Simulation summary

TiWCo3Al3 [R-3m] by MACE-MPA-0 (machine-learned potential) -> elastic constant C44 55.42 GPa, Voigt-Reuss-Hill Poisson ratio ν_VRH 0.314, longitudinal acoustic velocity (polycrystalline average) 5.698 km s⁻¹, aggregate shear-wave velocity V_S 2.968 km s⁻¹, Debye temperature derived from elastic moduli 418.7 K
SiGe [P3̄m1] by PBEsol -> elastic constant C44 43.03 GPa
SrAs₂O₆ [P3̄1m] by MACE-MPA-0 (machine-learned potential) -> elastic constant C44 41.43 GPa, Voigt-Reuss-Hill Poisson ratio ν_VRH 0.282, longitudinal acoustic velocity (polycrystalline average) 6.243 km s⁻¹, aggregate shear-wave velocity V_S 3.441 km s⁻¹, Debye temperature derived from elastic moduli 486.1 K
Zr₂S₃Se [P3̄m1] by MACE-MPA-0+D3(BJ) (machine-learned potential) -> elastic constant C44 7.02 GPa
TaVMo₂O₁₁ [R3m] by PET-OMat-S+D3(BJ) (machine-learned potential) -> elastic constant C44 25.48 GPa, Voigt-Reuss-Hill Poisson ratio ν_VRH 0.296
InGa4As5 [I-4] by PET-OMat-S+D3(BJ) (machine-learned potential) -> elastic constant C44 44.00 GPa, Voigt-Reuss-Hill Poisson ratio ν_VRH 0.272, estimated Vickers hardness (empirical correlation) 5.076 GPa, longitudinal acoustic velocity (polycrystalline average) 4.489 km s⁻¹, aggregate shear-wave velocity V_S 2.514 km s⁻¹, Debye temperature derived from elastic moduli 288.9 K
CuO [P4₂/mmc] by PET-OMat-S (machine-learned potential) -> elastic constant C44 12.35 GPa, Voigt-Reuss-Hill Poisson ratio ν_VRH 0.424, longitudinal acoustic velocity (polycrystalline average) 5.519 km s⁻¹, aggregate shear-wave velocity V_S 2.007 km s⁻¹, Debye temperature derived from elastic moduli 304.4 K; vs experiment: CuO (C2/c): Poisson's ratio = 0.31 (polycrystal, measured elastic data extrapolated to full density), Debye temperature = 390 K (calorimetric, low-temperature heat capacity)
VRh3 [Pm-3m] by PBEsol -> elastic constant C44 220.6 GPa, Voigt-Reuss-Hill Poisson ratio ν_VRH 0.245, longitudinal acoustic velocity (polycrystalline average) 6.813 km s⁻¹, aggregate shear-wave velocity V_S 3.960 km s⁻¹, Debye temperature derived from elastic moduli 553.0 K
Ag₂TaNbO₆ [R3] by MACE-MPA-0 (machine-learned potential) -> elastic constant C44 29.68 GPa, Voigt-Reuss-Hill Poisson ratio ν_VRH 0.357, longitudinal acoustic velocity (polycrystalline average) 4.787 km s⁻¹, aggregate shear-wave velocity V_S 2.260 km s⁻¹, Debye temperature derived from elastic moduli 324.6 K
AuNiSn₂ [P3m1] by SevenNet-l3i5 (machine-learned potential) -> elastic constant C44 25.16 GPa, Voigt-Reuss-Hill Poisson ratio ν_VRH 0.389, longitudinal acoustic velocity (polycrystalline average) 3.438 km s⁻¹, aggregate shear-wave velocity V_S 1.466 km s⁻¹, Debye temperature derived from elastic moduli 180.8 K
NaSr₂SiBr [P4mm] by PET-MAD-S 1.6 (machine-learned potential) -> elastic constant C44 2.79 GPa, Voigt-Reuss-Hill Poisson ratio ν_VRH 0.246
RuNiCo [P3m1] by MACE-MPA-0 (machine-learned potential) -> elastic constant C44 113.4 GPa, maximum zone-centre phonon frequency ω_max of the modelled cell 239.8 cm^-1
Pd by PBEsol -> elastic constant C44 76.65 GPa, Voigt-Reuss-Hill Poisson ratio ν_VRH 0.380, longitudinal acoustic velocity (polycrystalline average) 4.769 km s⁻¹, aggregate shear-wave velocity V_S 2.097 km s⁻¹, Debye temperature derived from elastic moduli 288.4 K; vs experiment: C44 = 71.7 GPa (single crystal, 300 K, adiabatic), Poisson's ratio = 0.394 (fcc, 298 K, annealed), longitudinal speed of sound = 4.57 km/s (ultrasonic), transverse speed of sound = 1900 m/s (fcc), Debye temperature = 271 K (calorimetric, limit T to 0 K)
wurtzite BeTe by GFN1-xTB (tight binding) -> elastic constant C44 49.71 GPa
β-Sn₃N₄ by PBEsol -> elastic constant C44 33.79 GPa
omega-Zr [P6/mmm] by PET-MAD-S 1.6 (machine-learned potential) -> elastic constant C44 32.08 GPa, Voigt-Reuss-Hill Poisson ratio ν_VRH 0.272, longitudinal acoustic velocity (polycrystalline average) 4.814 km s⁻¹, aggregate shear-wave velocity V_S 2.693 km s⁻¹, Debye temperature derived from elastic moduli 312.8 K; vs experiment: Poisson's ratio = 0.311 (ultrasonic velocities), longitudinal speed of sound = 4.996 km/s (polycrystal, ultrasonic interferometry at about 7-11 GPa), transverse speed of sound = 2.616 km/s (polycrystal, ultrasonic interferometry at about 7-11 GPa), Debye temperature = 306.1 K (polycrystal, from elastic constants, from ultrasonic speeds at about 7-11 GPa)